Computed values

Ca2ScHfP4 (space group P2/m) / DFT (r2SCAN) / ε2 at 0.5 eV excluding the intraband (Drude) term: 18 / ε2 at 0.75 eV excluding the intraband (Drude) term: 15 / ε2 at 1 eV excluding the intraband (Drude) term: 6.8 / ε2 at 1.25 eV excluding the intraband (Drude) term: 10 / ε2 at 1.5 eV excluding the intraband (Drude) term: 12 / ε2 at 2 eV excluding the intraband (Drude) term: 9.7
monoclinic hafnium tetrafluoride / DFT (r2SCAN) / nearest-neighbour bond length d(Hf–F): 2.05 Å
MnNi6Al (space group P4/mmm) / DFT (r2SCAN) / per-atom electron population of the occupied Mn(3d) states: 5.7 / EF-referenced center of mass of the occupied Mn 3d partial DOS: -2.61 eV / per-atom electron population of the occupied Ni(3d) states: 8.8 / EF-referenced center of mass of the occupied Ni 3d partial DOS: -2.12 eV / per-atom electron population of the occupied Al(3p) states: 2.5 / EF-referenced center of mass of the occupied Al 3p partial DOS: -4.31 eV
trigonal Cs3Ag2PuCl9 (space group P-3m1) / r2SCAN+U / avg. Bader charge (Cs): 0.89 e / avg. Bader charge (Ag): 0.70 e / avg. Bader charge (Pu): 2.16 e / avg. Bader charge (Cl): -0.69 e
orthorhombic Sr2CaWO6 (space group Pmmn) / DFT (r2SCAN) / calculated lowest direct bandgap including spin-orbit interaction: 3.31 eV [experiment: Sr2CaWO6 (P21/c): optical gap 3.6 eV (at room temperature, from the onset of optical absorption)]
triclinic SrAg2PbCl8 (space group P-1) / r2SCAN+rVV10 / avg. Bader charge (Ag): 0.85 e / avg. Bader charge (Sr): 1.65 e / avg. Bader charge (Pb): 1.38 e / avg. Bader charge (Cl): -0.59 e
orthorhombic ordered Ni3As0.5P0.5 (space group Amm2) / DFT (r2SCAN) / formation energy from the elements: -0.2 eV/atom
rhombohedral titanium(III) sulfide (space group R-3) / DFT (r2SCAN) / avg. Bader charge (Ti): 1.69 e / avg. Bader charge (S): -1.13 e
ErSi2 (space group I41/amd) / DFT (r2SCAN) / plasma frequency ωp: 5.31 eV / rms Fermi velocity ⟨v_F²⟩^(1/2): 7.63 ×10⁵ m/s / electrical resistivity times electron MFP: 13.9 ×10⁻¹⁶ Ω m² / lowest plasma frequency ωp: 4.52 eV / maximum Drude plasma frequency: 6.62 eV / ρλ product along the best axis: 9.70 ×10⁻¹⁶ Ω m²
monoclinic RbNd(CO3)2 (space group C2/c) / r2SCAN shifted to the HSE06 gap (remark: 4f levels left out) / energy at which direct absorption first reaches 1 per micrometre: 6.76 eV / calculated absorption threshold measured from the band-gap energy: 0.74 eV / energy at which direct absorption first reaches 10 per micrometre: 7.43 eV / optical absorption coefficient for vertical transitions at a wavelength of 589 nm: 0.00 per μm / photovoltaic efficiency limit of a 0.5 μm film from direct optical transitions: 0.0 %
Zr3Co8Ir (space group R3m) / DFT (r2SCAN) / relative change in magnetic moment per unit volumetric strain, (dM/M)/(dV/V): 1.02 / inverse volume compressibility: 181 GPa
trigonal CaMg2OsH8 (space group P-3m1) / DFT (r2SCAN) / energy spacing of the two uppermost valence bands: 0.72 eV
Tl3DyAs2O6 (space group P-3m1) / DFT (r2SCAN) / atomic volume: 18 Å³ per atom
GaSi2HS (space group R3m) / r2SCAN+rVV10 / EFG tensor eigenvalue Vzz for Ga: -9.19 ×10²¹ V/m² / gallium electric field gradient (EFG) asymmetry parameter: 0.00 / unsigned quadrupole coupling constant (QCC) of Ga: 38.0 MHz / Ga NQR frequency ν_NQR (highest line): 19.0 MHz / EFG tensor eigenvalue Vzz for H: 1.38 ×10²¹ V/m² / hydrogen electric field gradient (EFG) asymmetry parameter: 0.00
K2CAsPO7 (space group P21/m) / DFT (r2SCAN) / effective hole mass parallel to b: 0.40 mₑ
orthorhombic LaAgSn2 (space group Cmcm) / DFT (r2SCAN) / avg. Bader charge (La): 1.50 e / avg. Bader charge (Ag): -0.61 e / avg. Bader charge (Sn): -0.44 e
hexagonal LaNi3PdB (space group P6/mmm) / DFT (r2SCAN) / mean La Bader volume: 19.3 Å3 / mean Ni Bader volume: 12.6 Å3 / mean Pd Bader volume: 17.8 Å3 / mean B Bader volume: 7.8 Å3
orthorhombic WNi3 (space group Pmmn) / DFT (r2SCAN) / avg. Bader charge (W): 0.85 e / avg. Bader charge (Ni): -0.28 e
tetragonal La2RhIrAs2O2 (space group P-4m2) / DFT (r2SCAN) / unscreened free-carrier plasma energy ħω_p: 3.15 eV / minimum unscreened plasma energy over polarizations: 0.50 eV / lowest-energy plasmon: 14.60 eV / solar energy absorption of an opaque layer: 63 % / T_lum (film thickness 10 nm): 42 % / hyperbolic window width: 0.47 eV
Cu2Mn3Ti(PO4)6 (space group P1) / r2SCAN+U / energy above hull (E_hull): 48 meV per atom / mass density: 3.53 g/cc
orthorhombic Pb6CdTeO10 (space group C2221) / DFT (r2SCAN) / formation energy from the elements: -1.3 eV/atom
monoclinic Ba2Zn3In2 (space group C2/m) / DFT (r2SCAN) / bulk modulus B: 35 GPa
Mo2SeS3 (space group P3m1) / r2SCAN+rVV10 / bulk modulus B: 56 GPa
orthorhombic AgGa (space group Pnma) / DFT (r2SCAN) / ε2 at 0.5 eV excluding the intraband (Drude) term: 50 / ε2 at 0.75 eV excluding the intraband (Drude) term: 37 / ε2 at 1 eV excluding the intraband (Drude) term: 44 / ε2 at 1.25 eV excluding the intraband (Drude) term: 59 / ε2 at 1.5 eV excluding the intraband (Drude) term: 57 / ε2 at 2 eV excluding the intraband (Drude) term: 29